{"compound": "tantalum chromium vanadium carbide (Ta3CrVC5)", "space_group": "R3m", "method": "PET-OMat-S (machine-learned potential)", "V/N [Å^3/atom]": 10.3}
{"compound": "yttrium scandium oxide (YSc3O6)", "space_group": "R3", "method": "SevenNet-0+D3(BJ) (machine-learned potential)", "V/N [Å^3/atom]": 12.7}
{"compound": "PbGeSiO6", "space_group": "P2", "method": "r²SCAN", "V/N [Å^3/atom]": 17.5}
{"compound": "hafnium niobium carbide (HfNbC2)", "space_group": "P4/mmm", "method": "GGA-PBE", "V/N [Å^3/atom]": 11.9}
{"compound": "titanium tin sulfide (TiSnS4)", "space_group": "Imma", "method": "PET-OMAD-S (machine-learned potential)", "V/N [Å^3/atom]": 21.1}
{"compound": "B2NP", "space_group": "P-6m2", "method": "rev-vdW-DF2", "V/N [Å^3/atom]": 12.3}
{"compound": "Na2OsSe4", "space_group": "P-62m", "method": "SevenNet-l3i5 (machine-learned potential)", "V/N [Å^3/atom]": 22.8}
{"compound": "MnSbTe3", "space_group": "C2/m", "method": "rev-vdW-DF2", "V/N [Å^3/atom]": 29.1}
{"compound": "HfO2", "space_group": "Pca21", "system": "-3.6% biaxial strain in the (001) plane", "observed": "unstrained HfO2 (P21/c): volume = 11.53 Å³/atom (diffraction)", "method": "GGA-PBE", "V/N [Å^3/atom]": 10.8}
{"compound": "BiSbSe3", "space_group": "Cm", "system": "at 6 GPa", "method": "PBE+D3(BJ)", "V/N [Å^3/atom]": 23.6}
{"compound": "lead mercury sulfide (PbHgS2)", "space_group": "R-3m", "system": "at 8 GPa", "method": "r²SCAN", "V/N [Å^3/atom]": 21.5}
{"compound": "sodium germanide (NaGe5)", "space_group": "P-42_1m", "method": "LDA", "V/N [Å^3/atom]": 20.1}
{"compound": "LaMn2SbBi", "space_group": "P3m1", "method": "MACE-MPA-0 (machine-learned potential)", "V/N [Å^3/atom]": 27.2}
{"compound": "InBP2", "space_group": "P3m1", "method": "PET-MAD-S 1.6 (machine-learned potential)", "V/N [Å^3/atom]": 18.1}
{"compound": "iridium platinum nickel silicide (IrPtNi2Si4)", "space_group": "Pm", "system": "-1% uniaxial strain along [001]", "method": "r²SCAN", "V/N [Å^3/atom]": 13.4}
{"compound": "Cu5NiO8", "space_group": "R-3m", "method": "GGA-PBEsol", "remark": "doubtful", "V/N [Å^3/atom]": 9.8}